First-principles data

DFT (r2SCAN) gives Sc2InAlN4 [P3m1] a lattice constant a of 3.452 Å, a lattice constant c of 10.62 Å, a density of 4.358 g/cm³, a mean distance to the nearest neighbour of 2.027 Å, a shortest distance from In to its first shell of neighbours of 2.121 Å and a longest distance from In to its first shell of neighbours of 2.203 Å.
DFT (r2SCAN) gives Cd2Fe3Si [R-3m] a lattice constant a of 5.181 Å, a lattice constant c of 11.39 Å, a density of 7.908 g/cm³, a mean distance to the nearest neighbour of 2.549 Å, a shortest distance from Fe to its first shell of neighbours of 2.417 Å and a longest distance from Fe to its first shell of neighbours of 2.948 Å.
DFT (r2SCAN) predicts that CsSbCl6 [R-3] has a lattice constant a of 9.739 Å, a lattice constant c of 8.999 Å, a density of 3.150 g/cm³, a mean distance to the nearest neighbour of 2.553 Å, a shortest distance from Cl to its first shell of neighbours of 2.395 Å and a longest distance from Cl to its first shell of neighbours of 2.395 Å.
DFT (PBEsol) gives ZnMoN2 [P63mc] a lattice constant a of 2.897 Å, a lattice constant c of 11.39 Å, a density of 7.592 g/cm³ and a mean distance to the nearest neighbour of 1.981 Å.
hybrid DFT (HSE06) gives BaInGeH [P3m1] a lattice constant a of 4.545 Å, a lattice constant c of 5.344 Å, a density of 5.658 g/cm³ and a mean distance to the nearest neighbour of 2.317 Å. In experiments on it, a = 4.535, c = 5.279 Å (powder neutron diffraction).
HSE06+D3 gives YClBr2 [C2/m] (+2.25% biaxial strain in the (001) plane) a lattice constant a of 7.317 Å, a lattice constant b of 12.32 Å, a lattice constant c of 6.907 Å, a density of 3.223 g/cm³, a mean distance to the nearest neighbour of 2.729 Å and a shortest distance from Y to its first shell of neighbours of 2.650 Å.
DFT (r2SCAN) gives Au4InSn3 [Pmm2] (remark: doubtful: two programs disagree under PBEsol) a lattice constant a of 4.317 Å and a lattice constant c of 7.457 Å.
r2SCAN+D3(BJ) gives SeOF2 [Pca21] (at 4 GPa) a lattice constant a of 5.221 Å, a lattice constant b of 7.073 Å, a lattice constant c of 5.840 Å, a density of 4.095 g/cm³, a mean distance to the nearest neighbour of 1.683 Å and a shortest distance from F to its first shell of neighbours of 1.728 Å. Experimentally, SeOF2 (Pca21) has a = 5.65, b = 7.46, c = 6.24 Å (diffraction, on the paper's own axes).
DFT (r2SCAN) predicts that In5P3AsSb [R3m] has a lattice constant a of 4.293 Å, a lattice constant c of 52.77 Å, a density of 5.108 g/cm³ and a mean distance to the nearest neighbour of 2.598 Å.
r2SCAN+rVV10 gives SnZnS2 [R3m] a lattice constant a of 3.805 Å, a lattice constant c of 23.26 Å, a density of 4.239 g/cm³, a mean distance to the nearest neighbour of 2.420 Å, a shortest distance from S to its first shell of neighbours of 2.245 Å and a longest distance from S to its first shell of neighbours of 2.595 Å.
r2SCAN+D3(BJ) predicts that TaMoSe3Te [P3m1] has a lattice constant a of 3.434 Å, a lattice constant c of 13.19 Å, a density of 7.909 g/cm³ and a mean distance to the nearest neighbour of 2.592 Å.
DFT (r2SCAN) gives AlB5N6 [P3m1] (at 2.5 GPa) a lattice constant a of 2.638 Å, a lattice constant c of 13.12 Å, a density of 3.467 g/cm³, a mean distance to the nearest neighbour of 1.572 Å, a shortest distance from B to its first shell of neighbours of 1.526 Å and a longest distance from B to its first shell of neighbours of 1.614 Å.
DFT (r2SCAN) gives ZrGeO4 [I41/amd] a lattice constant a of 6.712 Å, a lattice constant c of 6.275 Å, a density of 5.353 g/cm³, a mean distance to the nearest neighbour of 1.807 Å and a mean distance from Zr to its 8 nearest neighbours of 2.217 Å. Experimentally, ZrGeO4 (I41/amd) has a = 6.694, c = 6.265 Å (powder, X-ray diffraction).
DFT (r2SCAN) predicts that Zn4CuGaAs [P4/mmm] (remark: doubtful: the k-mesh, or the interpolation on it, may be too coarse) has a lattice constant a of 3.866 Å and a lattice constant c of 7.388 Å.
DFT (r2SCAN) gives La2PdCuGe2 [P-6m2] (+1.6% uniaxial strain along [1-100]) a lattice constant a of 4.357 Å, a lattice constant c of 8.417 Å, a density of 7.197 g/cm³, a mean distance to the nearest neighbour of 2.745 Å, a shortest distance from La to its first shell of neighbours of 3.245 Å and a longest distance from La to its first shell of neighbours of 3.306 Å.
DFT (r2SCAN) predicts that Ni5AuSn6 [R-3] (-0.75% biaxial strain in the (0001) plane) has a lattice constant a of 6.913 Å, a lattice constant c of 15.43 Å, a density of 9.381 g/cm³, a mean distance to the nearest neighbour of 2.557 Å, a shortest distance from Au to its first shell of neighbours of 2.583 Å and a longest distance from Au to its first shell of neighbours of 2.773 Å.